Relaxed structures from a DFT study of As on O's site in ZrO2 (P21/c)

They can include metastable forms and reference structures, such as a clean host or a free molecule. Learned potentials proposed many of the starting structures, and made any amorphous part.

A periodic cell (AsO47Zr24, charge +7), relaxed in r2SCAN with forces of up to 0.23 eV/Å left:
72
Lattice="6.0144 -5.2253 -5.2696 6.0144 5.2253 -5.2696 3.4302 0 10.5104" pbc="T T T"
O 8.618 0.949 -7.186
Zr 10.13 -0.34 -6.745
Zr 7.315 -2.881 -6.376
Zr 7.367 2.36 -6.419
O 9.04 -1.769 -5.938
O 10.826 1.189 -5.351
O 11.459 -1.29 -5.174
O 6.174 3.796 -5.194
O 6.464 -1.576 -4.688
O 8.09 1.749 -4.463
O 8.115 -3.495 -4.251
Zr 10.079 -2.446 -4.179
Zr 9.712 2.888 -4.067
Zr 12.11 0.154 -3.713
Zr 6.838 0.42 -3.719
O 8.529 -1.018 -3.376
As 7.316 -2.325 -3.184
O 5.872 -3.624 -2.807
O 10.493 1.33 -2.747
O 5.349 1.419 -2.709
O 10.955 -1.31 -2.56
O 5.792 4.018 -2.531
O 6.111 -1.222 -2.268
O 12.873 0.913 -1.9
O 7.768 0.961 -1.861
O 8.079 -2.868 -1.68
O 2.539 0.885 -1.739
Zr 14.522 -0.285 -1.558
Zr 9.496 -0.05 -1.566
Zr 4.212 -0.17 -1.466
Zr 6.564 2.466 -1.098
O 8.212 3.665 -0.785
Zr 6.212 -2.793 -0.726
O 3.032 -1.685 -0.72
O 4.958 1.289 -0.097
O 10.114 1.301 -0.149
O 10.276 -1.305 0.044
O 5.303 -1.257 0.215
O 12.427 1.576 0.708
O 7.291 1.743 0.747
O 7.285 -3.527 0.773
Zr 9.006 2.841 1.083
Zr 9.036 -2.522 1.232
Zr 0.819 -0.059 1.382
Zr 11.154 0.166 1.501
Zr 6.108 0.253 1.507
O 7.789 -0.924 1.673
O 7.779 4.294 1.84
O 12.817 -1.004 1.895
O 2.584 -0.78 1.96
O 9.683 -3.938 2.543
O 4.518 1.333 2.535
O 9.647 1.304 2.47
O 10.133 3.85 2.727
O 10.088 -1.378 2.826
O 4.97 -1.34 2.774
O 6.813 0.916 3.38
Zr 8.468 -0.142 3.613
Zr 3.559 -0.221 3.805
Zr 5.676 -2.838 4.104
Zr 5.573 2.401 4.171
O 7.495 -1.756 4.469
O 7.218 3.546 4.506
O 9.261 -4.07 5.124
O 9.216 1.123 5.109
O 4.029 1.239 5.21
O 4.63 -1.289 5.37
O 6.358 1.648 6.03
Zr 7.931 -2.487 6.311
Zr 7.975 2.793 6.347
Zr 5.225 0.146 6.819
O 7.026 -0.916 7.164

A periodic cell (AsO47Zr24, charge +6, atomic moments summing to 0.8 μB), relaxed in r2SCAN with forces of up to 0.18 eV/Å left:
72
Lattice="6.0144 -5.2253 -5.2696 6.0144 5.2253 -5.2696 3.4302 0 10.5104" pbc="T T T"
O 8.532 0.865 -7.091
Zr 10.204 -0.28 -6.799
Zr 7.359 -2.824 -6.397
Zr 7.363 2.381 -6.4
O 9.114 -1.775 -5.987
O 11.537 -1.253 -5.213
O 10.756 1.183 -5.235
O 6.194 3.886 -5.192
O 6.364 -1.297 -5.046
O 8.239 -3.558 -4.388
O 8.044 1.797 -4.378
Zr 10.161 -2.429 -4.25
Zr 9.708 2.913 -4.045
Zr 6.814 0.37 -3.761
Zr 12.121 0.196 -3.687
O 8.548 -1.089 -3.358
As 7.435 -2.438 -3.231
O 5.336 1.339 -2.725
O 10.492 1.38 -2.697
O 5.457 -3.956 -2.615
O 10.98 -1.286 -2.583
O 5.815 3.853 -2.558
O 5.966 -1.347 -2.393
O 12.86 0.921 -1.852
O 7.714 0.801 -1.804
O 7.983 -3.181 -1.738
O 2.529 0.869 -1.748
Zr 9.536 -0.018 -1.554
Zr 4.209 -0.17 -1.478
Zr 14.538 -0.237 -1.544
Zr 6.595 2.414 -1.117
Zr 6.1 -2.861 -0.801
O 8.25 3.595 -0.819
O 3.082 -1.745 -0.741
O 5.004 1.277 -0.114
O 10.122 1.308 -0.107
O 10.259 -1.301 0.007
O 5.337 -1.263 0.204
O 7.241 -3.476 0.742
O 12.427 1.693 0.805
O 7.281 1.772 0.802
Zr 9.005 2.848 1.113
Zr 9.026 -2.511 1.215
Zr 0.752 -0.022 1.45
Zr 11.179 0.198 1.519
Zr 6.15 0.228 1.552
O 7.817 -0.927 1.741
O 12.889 -0.916 1.831
O 7.82 4.367 1.827
O 2.55 -0.747 1.957
O 9.642 1.322 2.497
O 4.551 1.364 2.526
O 9.671 -3.911 2.554
O 10.138 -1.376 2.742
O 10.141 3.869 2.743
O 4.946 -1.307 2.786
O 6.836 0.865 3.453
Zr 8.551 -0.193 3.708
Zr 3.52 -0.189 3.791
Zr 5.685 -2.787 4.17
Zr 5.61 2.399 4.158
O 7.442 -1.752 4.473
O 7.265 3.532 4.47
O 9.18 1.259 5.126
O 9.277 -3.98 5.176
O 4.025 1.254 5.198
O 4.6 -1.26 5.38
O 6.316 1.732 6.075
Zr 8.05 -2.445 6.346
Zr 8.009 2.787 6.343
Zr 5.231 0.162 6.816
O 7.016 -0.875 7.128

A periodic cell (AsO47Zr24, charge +7), relaxed in r2SCAN with forces of up to 0.27 eV/Å left:
72
Lattice="6.0144 -5.2253 -5.2696 6.0144 5.2253 -5.2696 3.4302 0 10.5104" pbc="T T T"
O 8.556 0.907 -7.13
Zr 10.221 -0.25 -6.928
Zr 7.322 -2.793 -6.402
Zr 7.343 2.373 -6.374
O 9.113 -1.731 -6.048
O 11.635 -1.187 -5.383
O 10.809 1.219 -5.341
O 6.252 -1.317 -5.179
O 6.231 3.914 -5.197
Zr 10.294 -2.315 -4.518
O 8.132 -3.598 -4.29
O 8.066 1.701 -4.345
Zr 9.835 2.646 -4.192
Zr 6.633 -5.085 -3.854
Zr 6.859 0.127 -3.767
Zr 12.206 0.197 -3.745
O 8.659 -1.322 -3.418
O 5.4 1.253 -2.776
O 5.311 -3.933 -2.746
As 8.506 -2.951 -2.659
O 11.097 -1.329 -2.666
O 10.545 1.297 -2.721
O 5.878 3.829 -2.638
O 5.847 -1.442 -2.543
O 7.721 -4.403 -1.965
O 12.902 0.873 -1.886
O 7.737 0.652 -1.845
O 2.546 0.918 -1.768
Zr 9.564 -0.169 -1.563
Zr 4.201 -0.24 -1.529
Zr 6.658 2.3 -1.262
O 8.307 -2.077 -1.137
Zr 6.209 -2.841 -1.004
O 8.34 3.409 -1.042
O 2.949 -1.61 -0.558
O 4.986 1.231 -0.155
O 10.091 1.236 -0.128
O 10.481 -1.317 0.035
O 5.382 -1.342 0.062
O 7.222 -3.447 0.726
O 12.426 1.662 0.718
O 7.222 1.788 0.74
Zr 9.026 -2.51 1.113
Zr 9.012 2.753 1.099
Zr 6.182 0.132 1.425
Zr 11.197 0.186 1.494
O 7.843 -0.88 1.635
O 7.912 4.382 1.697
O 12.932 -0.936 1.757
O 9.666 -3.89 2.532
O 9.607 1.304 2.491
O 4.68 -1.241 2.555
O 4.115 1.569 2.603
O 10.098 -1.367 2.718
O 10.155 3.831 2.726
O 6.615 0.783 3.325
Zr 8.522 -0.208 3.682
Zr 8.577 4.962 3.671
Zr 3.552 -0.298 3.947
Zr 5.689 -2.884 4.157
Zr 5.696 2.424 4.183
O 7.33 -1.708 4.405
O 7.397 3.422 4.377
O 9.22 -3.975 5.128
O 9.213 1.214 5.106
O 4.073 1.224 5.216
O 4.607 -1.327 5.384
O 6.405 1.672 6.028
Zr 8.063 -2.397 6.312
Zr 8.11 2.727 6.318
Zr 5.225 0.181 6.839
O 6.907 -0.952 7.154

A periodic cell (AsO47Zr24, charge +1), relaxed in r2SCAN with forces of up to 0.30 eV/Å left:
72
Lattice="6.0144 -5.2253 -5.2696 6.0144 5.2253 -5.2696 3.4302 0 10.5104" pbc="T T T"
O 8.539 0.891 -7.077
Zr 10.268 -0.211 -6.77
Zr 7.316 -2.802 -6.386
Zr 7.354 2.409 -6.394
O 9.036 -1.743 -6.105
O 10.793 1.329 -5.366
O 11.287 -1.351 -5.158
O 6.252 -1.253 -5.178
O 6.283 3.982 -5.185
O 8.026 -3.452 -4.383
O 8.027 1.84 -4.4
Zr 9.776 -2.404 -4.17
Zr 9.792 2.837 -4.15
Zr 6.905 0.234 -3.767
Zr 12.007 0.136 -3.746
O 8.655 -0.809 -3.515
O 5.449 -3.841 -2.751
O 5.323 1.374 -2.759
O 10.45 1.324 -2.749
O 5.777 -1.279 -2.573
O 10.945 -1.351 -2.537
O 5.859 3.907 -2.534
O 12.848 0.872 -1.91
O 7.596 0.785 -1.798
O 2.472 0.885 -1.814
Zr 4.2 -0.169 -1.551
Zr 9.371 -0.211 -1.557
Zr 14.575 -0.22 -1.598
Zr 6.323 -2.665 -1.117
Zr 6.473 2.373 -1.145
O 8.236 -1.855 -0.963
O 8.285 3.38 -1.01
O 3.053 -1.709 -0.805
As 7.533 -4.973 -0.557
O 4.891 1.26 -0.132
O 10.08 1.265 -0.139
O 5.372 -1.235 0.069
O 10.545 -1.246 0.075
O 7.2 -3.388 0.755
O 12.428 1.716 0.768
O 7.262 1.75 0.751
Zr 9.013 -2.376 1.036
Zr 8.998 2.824 1.05
Zr 0.879 0.176 1.461
Zr 6.112 0.244 1.45
Zr 11.227 0.222 1.504
O 7.844 -0.835 1.71
O 12.968 -0.846 1.82
O 2.688 -0.721 1.857
O 7.71 4.179 1.905
O 9.605 -3.875 2.431
O 4.527 1.339 2.48
O 9.647 1.361 2.469
O 5.099 -1.43 2.651
O 10.124 -1.341 2.702
O 10.13 3.896 2.685
O 6.814 0.871 3.401
Zr 3.745 -0.217 3.689
Zr 8.548 -0.207 3.688
Zr 5.665 -2.895 4.117
Zr 5.703 2.451 4.129
O 7.378 -1.742 4.392
O 7.371 3.546 4.488
O 9.186 -3.955 5.098
O 4.204 1.314 5.1
O 9.202 1.282 5.094
O 4.6 -1.274 5.331
O 6.427 1.765 6.075
Zr 8.112 -2.377 6.311
Zr 8.121 2.855 6.357
Zr 5.22 0.244 6.756
O 6.908 -0.871 7.043

A periodic cell (AsO47Zr24, charge +3), relaxed in r2SCAN with forces of up to 0.34 eV/Å left:
72
Lattice="6.0144 -5.2253 -5.2696 6.0144 5.2253 -5.2696 3.4302 0 10.5104" pbc="T T T"
O 8.574 0.915 -7.1
Zr 10.257 -0.224 -6.798
Zr 7.324 -2.798 -6.39
Zr 7.336 2.399 -6.401
O 9.034 -1.738 -6.116
O 10.783 1.336 -5.345
O 6.25 -1.266 -5.151
O 11.257 -1.326 -5.152
O 6.259 3.976 -5.221
O 8.036 -3.489 -4.419
O 8.011 1.836 -4.4
Zr 9.751 -2.406 -4.175
Zr 9.744 2.872 -4.15
Zr 6.896 0.225 -3.751
Zr 11.816 0.227 -3.747
O 8.643 -0.813 -3.484
O 5.313 1.374 -2.767
O 5.612 -3.887 -2.666
O 10.373 1.364 -2.713
O 5.774 -1.303 -2.53
O 10.943 -1.329 -2.547
O 5.885 3.9 -2.528
O 12.775 0.781 -1.908
O 2.477 0.888 -1.84
O 7.591 0.811 -1.744
Zr 4.193 -0.175 -1.554
Zr 14.571 -0.144 -1.616
Zr 9.348 -0.228 -1.534
Zr 6.419 2.369 -1.137
Zr 6.344 -2.655 -1.037
O 8.244 -1.929 -0.963
O 8.238 3.485 -0.907
O 3.003 -1.666 -0.767
As 7.621 -5.208 -0.346
O 4.905 1.262 -0.134
O 10.069 1.277 -0.116
O 10.544 -1.254 0.063
O 5.364 -1.24 0.068
O 7.192 -3.412 0.844
O 12.443 1.706 0.77
O 7.234 1.862 0.836
Zr 9.01 -2.39 1.06
Zr 9.067 2.748 1.051
Zr 0.875 0.135 1.406
O 7.859 4.584 1.398
Zr 11.24 0.198 1.506
Zr 6.144 0.258 1.451
O 7.869 -0.801 1.679
O 13.006 -0.841 1.77
O 2.66 -0.705 1.951
O 9.62 -3.862 2.458
O 9.658 1.333 2.488
O 4.529 1.361 2.478
O 5.111 -1.428 2.634
O 10.13 -1.34 2.705
O 10.039 3.881 2.653
O 6.76 0.795 3.434
Zr 3.828 -0.199 3.664
Zr 8.542 -0.217 3.699
Zr 5.692 -2.893 4.132
Zr 5.696 2.459 4.115
O 7.433 3.474 4.29
O 7.416 -1.799 4.387
O 9.166 -3.977 5.097
O 4.193 1.289 5.122
O 9.203 1.265 5.095
O 4.624 -1.293 5.311
O 6.423 1.789 6.048
Zr 8.129 -2.393 6.338
Zr 8.129 2.827 6.311
Zr 5.233 0.245 6.753
O 6.911 -0.888 7.038

A periodic cell (AsO95Zr48, charge +7), relaxed in r2SCAN with forces of up to 0.13 eV/Å left:
144
Lattice="-4.2916 10.4506 -5.2504 -4.2916 -10.4506 -5.2504 -6.8758 0 10.5295" pbc="T T T"
Zr -8.035 0.205 -9.02
O -8.752 -1.311 -7.773
O -6.925 0.877 -7.154
O -6.939 -4.364 -7.03
Zr -10.446 -0.262 -6.755
Zr -8.131 -2.831 -6.339
O -6.345 3.212 -6.317
Zr -8.462 2.411 -6.163
O -6.374 -1.694 -6.141
O -4.446 6.525 -5.352
O -4.536 -9.155 -5.348
O -4.538 -3.967 -5.334
O -9.812 1.197 -5.293
O -4.523 1.253 -5.273
O -9.202 -1.282 -5.154
O -7.412 1.746 -4.465
O -7.35 6.939 -4.458
O -7.363 -3.449 -4.429
Zr -5.705 -7.575 -4.156
Zr -5.678 8.019 -4.153
Zr -10.762 -2.391 -4.126
Zr -5.632 -2.432 -4.116
Zr -5.62 2.777 -4.079
Zr -8.556 -5.002 -3.74
Zr -3.458 -5.029 -3.718
Zr -8.537 0.148 -3.701
Zr -3.351 0.229 -3.671
Zr -8.525 5.429 -3.712
Zr -3.37 5.457 -3.691
O -6.781 -6.029 -3.458
O -6.751 -0.848 -3.491
O -6.785 4.348 -3.541
O -12.011 -0.914 -3.334
O -5.057 -9.108 -2.696
O -10.102 -3.869 -2.725
O -4.932 -3.911 -2.73
O -10.1 1.33 -2.702
O -4.967 1.36 -2.698
O -4.961 6.59 -2.73
O -4.473 -6.624 -2.487
O -4.458 -1.369 -2.514
O -9.63 -1.341 -2.528
O -9.623 3.87 -2.54
O -4.463 3.892 -2.532
O -2.584 -4.468 -1.833
O -7.803 -4.378 -1.795
O -7.758 0.808 -1.808
O -2.644 0.861 -1.79
O -7.786 6.089 -1.815
O -12.919 0.973 -1.735
Zr -6.116 -5.436 -1.503
Zr -11.211 -0.197 -1.528
Zr -6 -0.239 -1.513
Zr -6.033 5.037 -1.536
Zr -8.827 2.389 -1.2
Zr -3.802 -2.856 -1.106
Zr -8.92 -2.806 -1.122
Zr -3.837 2.413 -1.077
Zr -8.982 7.64 -1.1
O -2.062 -1.808 -0.857
O -7.14 3.436 -0.891
O -7.209 -7.033 -0.816
O -7.187 -1.772 -0.848
O -2.072 3.477 -0.83
O -7.266 8.704 -0.789
O -12.505 -1.487 -0.519
O -5.382 -3.987 -0.104
O -10.542 -3.933 -0.091
O -5.399 1.25 -0.084
O -10.524 1.29 -0.077
O -10.537 6.535 -0.087
O -5.399 6.5 -0.109
O -9.847 4.094 0.001
O -10.054 -6.472 0.12
O -4.954 -6.522 0.147
O -10.021 -1.276 0.065
O -4.873 -1.3 0.114
O -4.893 3.967 0.11
O -8.219 -3.462 0.82
O -8.262 1.813 0.819
O -3.089 1.757 0.838
Zr -11.225 2.965 0.81
O -8.202 7.026 0.82
O -8.287 -8.708 0.859
O -13.383 -3.332 0.967
Zr -11.524 -2.533 1.033
Zr -6.452 -2.423 1.082
O -13.391 1.681 1.063
Zr -6.467 2.838 1.108
Zr -6.577 -7.657 1.181
Zr -9.366 -5.006 1.536
Zr -9.291 0.161 1.461
Zr -4.283 0.215 1.531
Zr -9.301 5.542 1.571
O -7.668 -6.086 1.83
O -7.66 -0.856 1.778
O -2.507 -0.868 1.797
O -7.625 4.402 1.818
O -12.855 3.949 1.926
O -5.807 -3.876 2.511
O -5.886 1.348 2.532
O -10.917 -3.857 2.572
O -10.842 -1.172 2.569
O -10.977 6.577 2.554
O -11.407 1.648 2.682
As -13.026 2.339 2.698
O -5.318 3.878 2.736
O -10.414 3.968 2.68
O -10.473 -6.566 2.767
O -5.396 -1.331 2.754
O -10.491 9.109 2.776
O -8.6 -4.339 3.438
O -8.906 0.83 3.403
O -3.556 0.838 3.459
O -8.582 6.221 3.498
Zr -6.841 -5.35 3.672
Zr -6.864 5.017 3.72
Zr -12.087 -5.432 3.754
Zr -6.946 -0.197 3.755
Zr -11.932 5.153 3.751
Zr -11.952 -0.273 4.003
Zr -9.858 -7.995 4.141
Zr -9.789 -2.918 4.222
Zr -4.702 2.39 4.155
Zr -9.779 2.489 4.245
Zr -9.787 7.708 4.221
O -8.087 3.514 4.444
O -8.049 -6.893 4.511
O -8.165 -1.71 4.451
O -6.316 1.28 5.153
O -10.903 -6.503 5.407
O -10.874 -1.31 5.41
O -5.811 -1.24 5.372
O -11.031 3.967 5.352
O -10.989 9.208 5.394
O -9.016 -3.638 6.063
O -9.082 1.796 6.109
Zr -7.331 -2.391 6.359
Zr -7.315 2.846 6.382
Zr -5.138 0.213 6.819
O -8.523 -0.878 7.076
O -8.494 4.419 7.053
O -6.686 1.36 7.815
Zr -7.808 -0.231 8.978

A periodic cell (AsO95Zr48, charge +6, atomic moments summing to 0.8 μB), relaxed in r2SCAN:
144
Lattice="-4.2916 10.4506 -5.2504 -4.2916 -10.4506 -5.2504 -6.8758 0 10.5295" pbc="T T T"
Zr -8.011 0.198 -9.037
O -8.769 -1.328 -7.798
O -6.92 0.678 -7.16
O -6.944 -4.378 -7.042
Zr -10.433 -0.255 -6.771
Zr -8.121 -2.83 -6.355
Zr -8.407 2.425 -6.207
O -6.299 3.274 -6.226
O -6.342 -1.749 -6.147
O -4.553 -9.163 -5.362
O -4.464 6.517 -5.367
O -4.54 -3.981 -5.346
O -9.79 1.215 -5.324
O -4.516 1.246 -5.276
O -9.203 -1.279 -5.17
O -7.403 1.744 -4.476
O -7.364 6.948 -4.46
O -7.378 -3.448 -4.437
Zr -5.709 -7.573 -4.164
Zr -5.678 8.018 -4.165
Zr -10.763 -2.39 -4.147
Zr -5.639 -2.427 -4.136
Zr -5.623 2.791 -4.105
Zr -8.568 -5.001 -3.75
Zr -3.457 -5.026 -3.725
Zr -8.539 0.161 -3.725
Zr -3.362 0.223 -3.69
Zr -8.532 5.427 -3.724
Zr -3.373 5.454 -3.706
O -6.809 -6.039 -3.473
O -6.761 -0.845 -3.502
O -6.79 4.352 -3.533
O -12.009 -0.909 -3.362
O -5.039 -9.1 -2.719
O -10.118 -3.87 -2.736
O -4.941 -3.894 -2.741
O -10.107 1.332 -2.72
O -4.974 1.357 -2.711
O -4.961 6.581 -2.747
O -9.627 3.869 -2.551
O -4.527 -6.569 -2.492
O -4.465 -1.361 -2.525
O -9.63 -1.339 -2.543
O -4.466 3.89 -2.542
O -7.813 -4.375 -1.812
O -2.592 -4.449 -1.839
O -7.773 0.811 -1.816
O -2.647 0.862 -1.804
O -12.919 0.958 -1.779
O -7.794 6.084 -1.822
Zr -6.12 -5.434 -1.517
Zr -11.215 -0.2 -1.544
Zr -6.013 -0.235 -1.528
Zr -6.038 5.033 -1.547
Zr -8.851 2.392 -1.197
Zr -3.808 -2.852 -1.119
Zr -8.927 -2.81 -1.139
Zr -3.843 2.408 -1.094
Zr -8.984 7.635 -1.109
O -7.195 -1.773 -0.86
O -2.069 -1.802 -0.867
O -7.158 3.437 -0.894
O -7.228 -7.016 -0.824
O -2.076 3.474 -0.843
O -7.266 8.708 -0.812
O -12.501 -1.516 -0.562
O -5.39 -3.987 -0.115
O -10.551 -3.941 -0.104
O -5.406 1.249 -0.099
O -10.526 1.279 -0.085
O -10.548 6.528 -0.101
O -5.402 6.498 -0.123
O -10.028 -1.289 0.046
O -9.887 4.068 0.006
O -10.062 -6.475 0.109
O -4.949 -6.525 0.127
O -4.884 -1.298 0.103
O -4.906 3.964 0.097
O -8.279 -8.713 0.832
O -8.225 -3.47 0.811
O -8.261 1.8 0.81
O -3.098 1.756 0.824
Zr -11.282 2.936 0.842
O -8.212 7.021 0.808
O -13.342 1.62 0.946
O -13.393 -3.334 0.952
Zr -11.534 -2.535 1.016
Zr -6.457 -2.432 1.068
Zr -6.476 2.834 1.096
Zr -6.567 -7.654 1.153
Zr -9.3 0.148 1.438
Zr -9.373 -5.012 1.531
Zr -4.287 0.213 1.518
Zr -9.321 5.527 1.549
O -7.675 -6.095 1.82
O -7.663 -0.862 1.764
O -2.51 -0.86 1.777
O -7.633 4.399 1.798
O -12.855 4.018 1.899
O -5.817 -3.881 2.503
O -10.856 -1.162 2.54
O -5.893 1.343 2.52
O -10.986 6.569 2.538
O -10.923 -3.853 2.561
O -5.402 -1.336 2.742
O -11.523 1.701 2.696
As -13.207 2.369 2.663
O -5.33 3.876 2.725
O -10.406 3.96 2.675
O -10.478 -6.57 2.764
O -10.493 9.105 2.759
O -8.612 -4.347 3.435
O -8.939 0.822 3.377
O -3.553 0.843 3.442
O -8.596 6.205 3.484
Zr -12.086 -5.441 3.745
Zr -6.857 -5.374 3.674
Zr -6.954 -0.202 3.741
Zr -6.883 5.008 3.707
Zr -11.955 5.117 3.743
Zr -11.973 -0.247 3.971
Zr -9.856 -8.023 4.139
Zr -4.706 2.389 4.141
Zr -9.805 -2.91 4.212
Zr -9.808 2.485 4.226
Zr -9.806 7.69 4.198
O -8.168 -1.713 4.43
O -8.095 3.497 4.425
O -8.063 -6.911 4.493
O -6.318 1.276 5.136
O -10.905 -6.516 5.406
O -10.878 -1.313 5.4
O -5.819 -1.246 5.356
O -10.988 3.974 5.355
O -10.982 9.201 5.375
O -9.029 -3.617 6.053
O -9.08 1.786 6.093
Zr -7.34 -2.397 6.35
Zr -7.325 2.843 6.369
Zr -5.141 0.215 6.796
O -8.494 4.418 7.041
O -8.525 -0.877 7.061
O -6.691 1.352 7.797
Zr -7.811 -0.229 8.965

A periodic cell (AsO47Zr24, charge +7), relaxed in HSE06 with forces of up to 0.19 eV/Å left:
72
Lattice="6.0144 -5.2253 -5.2696 6.0144 5.2253 -5.2696 3.4302 0 10.5104" pbc="T T T"
O 8.556 0.917 -7.14
Zr 10.213 -0.248 -6.929
Zr 7.322 -2.792 -6.401
Zr 7.344 2.375 -6.367
O 9.111 -1.725 -6.038
O 11.621 -1.197 -5.375
O 10.827 1.227 -5.349
O 6.244 -1.314 -5.175
O 6.216 3.922 -5.189
Zr 10.286 -2.322 -4.522
O 8.08 1.682 -4.363
O 8.12 -3.595 -4.269
Zr 9.842 2.632 -4.205
Zr 6.62 -5.073 -3.849
Zr 6.852 0.131 -3.767
Zr 12.214 0.196 -3.735
O 8.655 -1.349 -3.409
O 5.304 -3.935 -2.75
O 5.411 1.259 -2.78
As 8.512 -2.955 -2.659
O 11.093 -1.32 -2.669
O 10.56 1.3 -2.719
O 5.868 3.837 -2.639
O 5.832 -1.435 -2.54
O 7.724 -4.386 -1.982
O 7.755 0.667 -1.871
O 12.914 0.885 -1.897
O 2.553 0.93 -1.781
Zr 9.569 -0.164 -1.571
Zr 4.194 -0.242 -1.524
Zr 6.669 2.302 -1.264
O 8.306 -2.086 -1.154
Zr 6.221 -2.839 -1.01
O 8.333 3.419 -1.027
O 2.946 -1.609 -0.545
O 4.998 1.234 -0.154
O 10.105 1.231 -0.131
O 10.469 -1.315 0.035
O 5.385 -1.353 0.06
O 7.233 -3.465 0.713
O 12.435 1.657 0.712
O 7.243 1.764 0.718
Zr 9.026 -2.519 1.107
Zr 9.008 2.749 1.101
Zr 6.195 0.124 1.42
Zr 11.199 0.189 1.501
O 7.833 -0.903 1.651
O 7.904 4.364 1.716
O 12.917 -0.945 1.777
O 9.678 -3.891 2.526
O 4.657 -1.238 2.548
O 9.616 1.301 2.486
O 4.101 1.587 2.61
O 10.086 -1.371 2.724
O 10.145 3.831 2.735
O 6.622 0.801 3.302
Zr 8.521 -0.211 3.681
Zr 8.575 4.962 3.669
Zr 3.547 -0.301 3.95
Zr 5.698 -2.889 4.17
Zr 5.698 2.425 4.187
O 7.321 -1.693 4.423
O 7.381 3.438 4.396
O 9.23 -3.972 5.125
O 9.218 1.219 5.1
O 4.085 1.217 5.217
O 4.591 -1.328 5.389
O 6.416 1.662 6.014
Zr 8.061 -2.386 6.314
Zr 8.106 2.733 6.316
Zr 5.23 0.182 6.844
O 6.897 -0.959 7.172

A periodic cell (AsO47Zr24, charge +6, net moment 1 μB), relaxed in HSE06 with forces of up to 0.12 eV/Å left:
72
Lattice="6.0144 -5.2253 -5.2696 6.0144 5.2253 -5.2696 3.4302 0 10.5104" pbc="T T T"
O 8.574 0.923 -7.134
Zr 10.237 -0.253 -6.914
Zr 7.329 -2.814 -6.398
Zr 7.349 2.376 -6.37
O 9.107 -1.719 -6.043
O 11.597 -1.225 -5.351
O 10.862 1.225 -5.372
O 6.246 -1.315 -5.163
O 6.22 3.918 -5.189
Zr 10.229 -2.345 -4.482
O 8.168 -3.636 -4.367
O 8.093 1.697 -4.373
Zr 9.873 2.627 -4.232
Zr 6.642 -5.078 -3.846
Zr 6.862 0.146 -3.76
Zr 12.207 0.191 -3.749
O 8.658 -1.268 -3.417
O 5.323 -3.924 -2.762
O 5.409 1.278 -2.777
As 8.335 -2.913 -2.677
O 11.102 -1.321 -2.659
O 10.561 1.303 -2.729
O 5.864 3.834 -2.633
O 5.795 -1.38 -2.535
O 7.733 -4.588 -1.975
O 7.752 0.687 -1.865
O 12.909 0.884 -1.899
O 2.565 0.941 -1.817
Zr 9.557 -0.189 -1.563
Zr 4.206 -0.24 -1.531
Zr 6.662 2.315 -1.242
Zr 6.289 -2.831 -1.042
O 8.355 -2.009 -1.034
O 8.355 3.38 -0.995
O 2.952 -1.6 -0.552
O 4.995 1.229 -0.138
O 10.11 1.22 -0.13
O 5.408 -1.36 0.045
O 10.521 -1.309 0.057
O 7.248 -3.479 0.714
O 7.252 1.748 0.731
O 12.438 1.658 0.711
Zr 9.03 -2.503 1.095
Zr 9.013 2.753 1.089
Zr 6.192 0.115 1.412
Zr 11.21 0.19 1.507
O 7.833 -0.905 1.678
O 7.899 4.358 1.717
O 12.927 -0.942 1.784
O 9.675 -3.896 2.524
O 4.643 -1.226 2.524
O 9.623 1.3 2.488
O 3.986 1.644 2.638
O 10.089 -1.367 2.733
O 10.143 3.831 2.735
O 6.591 0.799 3.295
Zr 8.523 -0.216 3.683
Zr 8.568 4.963 3.668
Zr 3.527 -0.277 3.928
Zr 5.686 -2.892 4.172
Zr 5.675 2.429 4.178
O 7.319 -1.692 4.422
O 7.378 3.434 4.39
O 9.225 -3.975 5.123
O 9.224 1.219 5.097
O 4.094 1.213 5.22
O 4.593 -1.333 5.383
O 6.425 1.656 6.002
Zr 8.066 -2.383 6.318
Zr 8.102 2.738 6.314
Zr 5.226 0.182 6.831
O 6.881 -0.971 7.167

A periodic cell (AsO47Zr24, charge +7), relaxed in DD-RSH-CAM with forces of up to 0.19 eV/Å left:
72
Lattice="6.0144 -5.2253 -5.2696 6.0144 5.2253 -5.2696 3.4302 0 10.5104" pbc="T T T"
O 8.565 0.929 -7.164
Zr 10.211 -0.244 -6.938
Zr 7.323 -2.791 -6.403
Zr 7.354 2.374 -6.372
O 9.102 -1.711 -6.027
O 11.606 -1.204 -5.367
O 10.839 1.226 -5.355
O 6.231 -1.312 -5.166
O 6.205 3.919 -5.186
Zr 10.27 -2.317 -4.521
O 8.104 1.66 -4.403
O 8.112 -3.586 -4.262
Zr 9.854 2.626 -4.215
Zr 6.614 -5.068 -3.851
Zr 6.856 0.142 -3.77
Zr 12.222 0.195 -3.734
O 8.656 -1.362 -3.395
O 5.312 -3.93 -2.757
O 5.427 1.266 -2.784
As 8.511 -2.954 -2.653
O 11.085 -1.306 -2.663
O 10.578 1.3 -2.723
O 5.854 3.844 -2.635
O 5.814 -1.426 -2.534
O 7.72 -4.382 -1.987
O 7.778 0.691 -1.903
O 12.94 0.908 -1.923
O 2.564 0.945 -1.797
Zr 9.575 -0.162 -1.571
Zr 4.191 -0.242 -1.521
Zr 6.669 2.297 -1.26
O 8.291 -2.082 -1.157
Zr 6.222 -2.839 -1.01
O 8.311 3.439 -1
O 2.947 -1.597 -0.533
O 5.001 1.241 -0.149
O 10.13 1.229 -0.14
O 10.447 -1.324 0.043
O 5.386 -1.356 0.062
O 7.251 -3.491 0.685
O 12.453 1.637 0.695
O 7.277 1.718 0.681
Zr 9.019 -2.528 1.109
Zr 9.01 2.746 1.097
Zr 6.203 0.121 1.417
Zr 11.201 0.188 1.499
O 7.811 -0.936 1.685
O 12.898 -0.97 1.801
O 7.88 4.322 1.751
O 9.692 -3.896 2.516
O 4.625 -1.223 2.546
O 9.624 1.294 2.474
O 4.091 1.606 2.615
O 10.072 -1.374 2.736
O 10.135 3.831 2.742
O 6.63 0.828 3.275
Zr 8.521 -0.213 3.687
Zr 8.575 4.955 3.673
Zr 3.539 -0.302 3.96
Zr 5.714 -2.902 4.177
Zr 5.698 2.426 4.195
O 7.355 3.47 4.431
O 7.303 -1.665 4.454
O 9.246 -3.969 5.117
O 9.234 1.224 5.089
O 4.098 1.216 5.213
O 4.576 -1.332 5.393
O 6.433 1.64 5.992
Zr 8.056 -2.377 6.319
Zr 8.105 2.738 6.316
Zr 5.236 0.183 6.841
O 6.881 -0.976 7.197
